Calculated properties

| formula | symmetry | case | functional | remark | calculated Eg [eV] | experimental value |
|---|---|---|---|---|---|---|
| Cd4Zn2S5Te | #156 | - | WC | doubtful: the gap is so narrow that the bands may be crossed or inverted | 0.13 | - |
| ordered PbHf0.5Ti0.5S3 | #25 | under 4 GPa | DFT (PBE) | - | 0.49 | - |
| Ga2AlP3 | #9 | - | HSE06@PBE | - | 2.29 | - |
| SbTiO3 | Pm-3m | at 4 GPa | SCAN | - | 0.00 | - |
| ordered Ga0.75Al0.25N | #156 | (0001) biaxial strain, ε = -0.5% | HSE06@PBE | - | 3.87 | Ga0.75Al0.25N (alloy, P63mc): band gap = 3.95 eV (film, 106 nm, 300 K, spectroscopic ellipsometry) |
| TiMoSSe3 | #156 | with the lattice vectors of WMoSSe3 | DFT (PBEsol) | - | 0.00 | - |
| TiTaNbC3 | #164 | ordering with P-3m1 symmetry, 0% of pairs unlike | DFT (PBE) | - | 0.00 | - |
| In2GaYN4 | #6 | under 1.5 GPa | DFT (PBEsol) | - | 0.69 | - |